PET-MAD-S 1.6 (machine-learned potential) predicts that KCaI3 [P4/mbm] has a C44 of 6.81 GPa, a Voigt-Reuss-Hill Poisson ratio ν_VRH of 0.303, a longitudinal wave velocity of the polycrystalline aggregate of 2.806 km/s, a shear sound speed (polycrystalline) of 1.491 km/s and a Debye temperature derived from elastic moduli of 141.0 K.

GGA-PBEsol gives ordered In0.375Al0.625P [Cm] an E_form of -0.4 eV per atom.

In the lab, NaOH (P21/m) shows a volume of 10.98 Å³/atom (diffraction). SevenNet-l3i5 (machine-learned potential) predicts that NaOH [Pbcm] has a cell volume per atom of 10 A^3/atom.

TPSS predicts that Bi3As5 [R3m] (at 1 GPa) (remark: doubtful) has a DOS near EF (about ±0.2 eV) of 0.069 states/eV per atom.